{"formula": "O₄WZn", "sg": "P2/c", "xc": "hybrid DFT (HSE06)", "cell volume per atom [Å^3/atom]": 11, "expt.": "volume = 11.07 Å³/atom (293 K, diffraction)"}
{"formula": "CdMg₄S₃Se₂", "sg": "R3m", "xc": "DFT (PBEsol)", "theoretical smallest direct gap [eV]": 1.867}
{"formula": "Zn4P6N12S", "sg": "I-43m", "xc": "GLLB-SC", "theoretical band-gap energy [eV]": 6.7}
{"formula": "Co₃FePd", "sg": "P-1", "case": "P-1 ordering, 62% unlike pairs", "xc": "DFT (PBEsol)", "cell volume per atom [Å^3/atom]": 12}